DFT results

DFT (r2SCAN) gives Ti5Ru7Sb3 (R3m) a volume of 15.8 Å³ per atom.
r²SCAN+rVV10 gives ZrO2 (Pnma) a volume of 11.8 Å³ per atom. Measurements on ZrO2 (P21/c) find a volume of 11.88 Å³/atom (diffraction).
DFT (r2SCAN) predicts that Li3IrH4 (Cmcm) has a volume of 9.2 Å³ per atom.
DFT (r2SCAN) gives InAlS2 (C2/c) a volume of 24.8 Å³ per atom.
DFT (r2SCAN) gives InTaS2 (P-6m2) a volume of 20.5 Å³ per atom.
r²SCAN+rVV10 gives Hg2MoO4·H2O (P-1) (spin polarization neglected) a volume of 13.5 Å³ per atom.
DFT (r2SCAN) predicts that Pd2SbTe (P-6m2) has a volume of 21.3 Å³ per atom.
r²SCAN+rVV10 predicts that BaPbF6 (P1) has a volume of 15.0 Å³ per atom. Experimentally, BaPbF6 (R-3m) has a volume of 15.08 Å³/atom (diffraction).
r²SCAN+rVV10 gives VOBr2 (Immm) a volume of 20.7 Å³ per atom.
DFT (r2SCAN) gives Mo2RuB2 (Immm) a volume of 11.1 Å³ per atom.
DFT (r2SCAN) predicts that Ba3Au (P-3m1) has a volume of 54.6 Å³ per atom.
r²SCAN+U gives Li3Fe2O5 (C2/m) a volume of 8.6 Å³ per atom.
r²SCAN+rVV10 gives ScVO2(SeO3)2 (P21/c) a volume of 13.1 Å³ per atom. In experiments on it, the volume is 13.42 Å³/atom (298 K, diffraction).
hybrid DFT (HSE06) gives BaAgHTe (P3m1) a volume of 25.3 Å³ per atom.
HSE06+D3 predicts that LiInSe (Pnma) has a volume of 21.2 Å³ per atom.
DFT (r2SCAN) predicts that Ag2PbSiS4 (Ama2) has a volume of 22.1 Å³ per atom.
DFT (r2SCAN) gives PtAu (R-3m) a volume of 16.3 Å³ per atom.
DFT (PBEsol) gives Li3P2 (R-3m) a volume of 14.7 Å³ per atom.
r²SCAN+rVV10 gives Ca3PtO4 (C2/m) a volume of 13.3 Å³ per atom.
DFT (r2SCAN) gives GeSi2O6 (C2) a volume of 12.9 Å³ per atom.
r²SCAN+rVV10 gives Cd(BH4)2 (I41/acd) a volume of 8.7 Å³ per atom.
DFT (r2SCAN) gives BaMg2BiSb (Cmcm) a volume of 31.8 Å³ per atom.
r²SCAN+rVV10 predicts that Pb2MgF6 (P-3m1) has a volume of 12.8 Å³ per atom.
DFT (r2SCAN) predicts that LaRe4Ge2 (P42/mnm) has a volume of 17.2 Å³ per atom.
DFT (r2SCAN) gives L12 Pt3Zn (Pm-3m) a volume of 14.8 Å³ per atom. Experimentally, it has a volume of 14.75 Å³/atom (diffraction).
r²SCAN+rVV10 predicts that InAl2N3 (P63mc) has a volume of 12.0 Å³ per atom.
rev-vdW-DF2 gives Bi2GeI2 (R-3m) a volume of 36.9 Å³ per atom.
DFT (PBEsol) predicts that Li2MgGa2 (R-3m) has a volume of 15.9 Å³ per atom.
r²SCAN+rVV10 predicts that CsSnSb (Pnma) has a volume of 45.6 Å³ per atom.
DFT (PBEsol) predicts that ScRu3C (Pm-3m) has a volume of 13.1 Å³ per atom.
r²SCAN+D4 predicts that Sb2S3 (R-3m) has a volume of 24.5 Å³ per atom. Experiment gives Sb2S3 (Pnma) a volume of 24.38 Å³/atom (293 K, diffraction).
hybrid DFT (HSE06) gives CsMgAlF6 (Imma) a volume of 14.3 Å³ per atom.